Hf2Ni3Si4 (space group P-3m1) / LDA (VWN) / density of states within about 0.2 eV of the Fermi level: 0.358 states/eV per atom
nickel (space group I4/mmm) / DFT-PBEsol / net magnetic moment: 0.58 μB per atom [expt.: Ni (fcc, Fm-3m): saturation moment per atom = 0.6 μB]
Ni₉Fe₂Cr (space group P4/mmm) / HISS / net magnetic moment: 1.40 μB per atom
MnMgRb₂F₆ (space group P4/mmm), under biaxial strain of +0.5% in the (001) plane / HSE06+BSE (remark: not the ground state) / binding energy of the lowest direct exciton: 2.009 eV / refractive index at 589 nm with excitons: 1.470
C₅H₄Cl₂OS₂ (space group C2/c), in the C₅H₄Br₂OS₂ lattice / DD-r2SCANH+SOC / theoretical smallest direct gap: 5.739 eV
Pb4Se5S (space group C2/m), on the lattice of Sn4Se5S / r2SCAN-L / density of states within about 0.2 eV of the Fermi level: 0.138 states/eV per atom
PbSnAg₂Te₄ (space group Fmm2) / DFT-r2SCAN / hole mass (harmonic mean over directions): 0.488 m_e
L12 Co₃Nb / DFT-r2SCAN / lattice constant a: 3.601 Å / density: 9.594 g/cm³ / mean distance to the nearest neighbour: 2.546 Å / shortest distance from Nb to its first shell of neighbours: 2.546 Å / longest distance from Nb to its first shell of neighbours: 2.546 Å
Pt₂Fe₄NbTa (space group P4/mmm), spin-polarized, FM / SCAN+rVV10 / density of states within about 0.4 eV of the Fermi level: 0.583 states/eV per atom / spin polarisation near the Fermi level: -55.70 % / largest spin moment on one atom: 2.171 μB
Al₄Ru₅W (space group P4/mmm) / PET-OMAD-S (machine-learned potential) / lowest optical phonon at the zone centre (negative if imaginary): 72.07 cm⁻¹
C₆H₉N₃S₂ (space group P2₁), under biaxial strain of +2.4% in the (001) plane / r2SCAN+D3(BJ)-ATM / energy relative to the unstrained cell: 0.508 meV/atom / mean in-plane stress, positive in tension: 0.410 GPa
cadmium hafnate (space group R3̄), in the CaHfO₃ lattice / DFT (LDA) / mean electron effective mass: 0.41 electron masses
tungsten(IV) sulfide (space group P6̄m2), at 3 GPa / r2SCAN+rVV10 / hole mass (harmonic mean over directions): 0.790 m_e [expt.: WS2 (single layer, P63/mmc): hole mass = 0.4 m_e (monolayer, film, 110 K, ARPES)]
fct PtCo, under biaxial strain of -1.5% in the (001) plane / DFT-r2SCAN / density of states within about 0.2 eV of the Fermi level: 0.703 states/eV per atom / mean Fermi velocity: 4.830 10⁵ m/s / spin polarisation near the Fermi level: -55.49 % / largest spin moment on one atom: 2.143 μB / mean in-plane stress, positive in tension: -6.616 GPa [expt.: PtCo (P4/mmm): ordered moment = 1.7 μB (for Co, on a powder)]
Co3GaAl2 (space group I4/mmm), I4/mmm order with 67% unlike pairs / SCAN (remark: doubtful: it includes the strain energy of another functional's geometry) / formation energy: -0.51 eV per atom
mixed-valence perovskite AuCsBr₃ / DFT-r2SCAN / mean electron effective mass: 0.19 electron masses